Crystal & Space group & Case & Method & Remark & Result & measured \\
\hline
LaAuGe & P63mc & neutral N interstitial, 24-atom cell & PBEsol & - & DOS near E$_F$ (about ±0.4 eV) 0.250 states/eV per atom & - \\
L10 AuCu & - & Ag-on-Cu substitution (Ag$_{Cu}$), 25% Ag-doped & PBEsol & doubtful & lattice parameter along the a axis 2.801 Å & - \\
pyrite-type ZnSe2 & Pa-3 & (110) surface, 6.6 Å film & PBEsol & - & CBM depth below vacuum 4.30 eV & - \\
ZrTe5 & Cmcm & - & r²SCAN+D3(BJ) & - & lattice parameter along the a axis 4.016 Å; length of lattice vector b 14.74 Å; lattice parameter c 13.67 Å & a = 3.98, b = 14.5, c = 13.72 Å (orthorhombic Cmcm, earlier experimental structure determination, on the paper's own axes) \\
GdLaO$_3$ & P3m1 & - & PBEsol & - & V/N 14.9 Å³/atom & - \\
3C-SiC & F-43m & - & PBEsol & - & calculated density 3.204 g/cc; nearest-neighbor distance averaged over all atoms 1.890 Å; avg. distance from C to its 4 NNs 1.890 Å; avg. distance from Si to its 4 NNs 1.890 Å & density = 3.2 g/cm³ (cubic, 298 K) \\
AlInGa4Se6 (aluminum indium gallium selenide) & - & two-dimensional (2D) nanosheet & PBE+D3 & - & calculated energy gap 1.77 eV & - \\
ZrMoSe2Te2 & Pm & neutral Se-on-Te antisite (3-fold site), 24-atom cell & r²SCAN+rVV10 & - & DOS near E$_F$ (about ±0.4 eV) 0.462 states/eV per atom & - \\
CdSn5S6 & Pm & neutral Sn vacancy (site 4 of 5), 24-atom cell, from the pure elements & rVV10 & - & ΔE$_f$ 1.71 eV & - \\
Sc$_3$InAlN$_5$ & R3m & neutral Sc monovacancy (V$_{Sc}$) (site 3 of 3), 30-site supercell & PBE & doubtful: the moment doesn't fit the electron count, so bands are partly filled on this k-mesh & total magnetic moment per cell 0.677 μB; maximum local spin moment 0.053 μB & - \\
TaN & P$\bar{6}$m2 & W-on-Ta substitution (W$_{Ta}$), biaxial ε$_∥$ = -2.4% on (0001), doping level 1/18 & MACE-MPA-0 (machine-learned potential) & - & substitution energy E$_{sub}$ 1.27 eV & - \\
In$_3$GaSe$_4$ & P3m1 & - & PBE+D3(BJ) & - & lattice parameter along the a axis 3.968 Å; lattice parameter c 16.46 Å & - \\
Pt$_2$GeSi & Pmn2$_1$ & - & PET-OMAD-S (machine-learned potential) & - & heat of formation -0.62 eV per atom & - \\
post-perovskite CaIrO$_3$ & - & neutral O monovacancy (V$_{O}$) (5-fold site), 30-site supercell & PBEsol & doubtful & total magnetic moment per cell 0.000 μB; maximum local spin moment 0.000 μB & - \\
MgZnBrCl3 & - & sheet & HSE03 & doubtful: it includes the strain energy of another functional's geometry & mixing energy relative to isostructural MgZnBr$_4$ and MgZnCl$_4$ sheets -1.551 meV per atom & - \\
SnGe$_2$SeTe$_2$(11$\bar{2}$0) & P3m1 & slab thickness = 8.5 Å & PBE & - & surface energy 0.21 J/m2 & - \\